Simulation summary

* lithium tetrabromoaluminate (P-4m2): PBE+D3(BJ) mean electron mass 0.22 m_e
* Sb2VMoO8 (Pc): PBE+U largest spin moment on one atom 1.910 μB
* zinc-blende Si<sub>0.5</sub>Ge<sub>0.5</sub> (F-43m), biaxially strained by +0.5% in the (001) plane: PBEsol (remark: without LO-TO splitting) top optical phonon 405 cm-1; vs experiment: Si0.5Ge0.5 (diamond-type random alloy, Fd-3m): highest zone-centre phonon = 490 cm⁻¹ (film, 300 K, Raman scattering)
* ordered CdSe<sub>0.5</sub>Te<sub>0.5</sub> (P3m1): bond-order (force field) volume 30.7 Å³/atom
* lead indium niobate (Amm2), biaxially strained by +1% in the (100) plane: mBJ mean electron mass 0.98 m_e
* Au<sub>3</sub>Ni (Pm-3m), keeping the Pt<sub>3</sub>Ni lattice: PBEsol (remark: doubtful) density of states within about 0.2 eV of the Fermi level 0.468 states/eV per atom
* tin disulfide (I4/m): PBE+D3(BJ) volume 26.6 Å³/atom
* ordered Sn<sub>1.5</sub>Si<sub>1.5</sub>N<sub>4</sub> (C2): r2SCAN density 5.418 g/cm³, mean distance to the nearest neighbour 1.798 Å, lattice constant a 9.709 Å, lattice constant b 7.032 Å, lattice constant c 6.769 Å, β of the conventional cell 132.9 °
* Bi<sub>3</sub>InN<sub>4</sub> (Pm-3m): LDA volume 15.3 Å³/atom
* YPbPO (P4/mmm): PBEsol density of states within about 0.2 eV of the Fermi level 0.205 states/eV per atom, mean Fermi velocity 5.512 10⁵ m/s
* 4H-silicon carbide (P6<sub>3</sub>mc), +1.6% uniaxial deformation along [1-100]: non-SCC DFTB (tight binding) lowest optical phonon at the zone centre (negative if imaginary) 199.0 cm⁻¹
* CsVSiO4 (P63): PBE+U largest spin moment on one atom 1.860 μB
* InBP<sub>2</sub> (P-4m2), biaxially strained by +4.5% in the (001) plane: PET-OMAD-S (machine-learned potential) energy relative to the unstrained cell 30.51 meV/atom, mean in-plane stress, positive in tension 6.009 GPa
* ZrTiN2 (R-3m), -3.6% uniaxial strain along [11-20]: TPSS density of states within about 0.2 eV of the Fermi level 0.385 states/eV per atom
* Ag<sub>4</sub>OS (P-43m): PBEsol theoretical band gap 0.80 eV
* gallium telluride, 2D slab, keeping the GaSe lattice: HSE06@PBE ionization energy 4.63 eV
* BaSrHfTiO6 (Pmm2), -4.5% biaxial strain in the (001) plane: B3LYP theoretical smallest direct gap 4.838 eV
* Fe<sub>5</sub>Si<sub>3</sub> (P6<sub>3</sub>/mcm): PW91 density of states within about 0.4 eV of the Fermi level 0.916 states/eV per atom, spin polarisation near the Fermi level -37.23 %, largest spin moment on one atom 1.715 μB; vs experiment: ordered moment = 1.55 μB (D8_8 (Mn5Si3 type), for Fe, 0 K, 6g site)
* GaB<sub>3</sub>N<sub>2</sub>P<sub>2</sub> (P3m1): HSE06@PBE theoretical band gap 1.08 eV
* ZnCdGaSc<sub>3</sub>O<sub>8</sub> (R3m), keeping the ZnCdGaAl<sub>3</sub>O<sub>8</sub> lattice: AM05 hole mass (harmonic mean over directions) 0.965 m_e
* In<sub>5</sub>AlP<sub>6</sub> (P3m1): PBE (remark: without LO-TO splitting) top optical phonon 423 cm-1
* beta-mercury sulfide: BLYP bulk modulus 41 GPa; vs experiment: HgS (α (cinnabar), P3121): bulk modulus = 19.4 GPa (298 K)
* ordered W<sub>0.8</sub>Mo<sub>0.2</sub> (R-3m), biaxially strained by -1% in the (0001) plane: PBEsol (remark: without LO-TO splitting) top optical phonon 239 cm-1
* AlB<sub>2</sub>N<sub>3</sub> (Cm), +2% uniaxial deformation along [001]: HSE06@PBE theoretical smallest direct gap 4.763 eV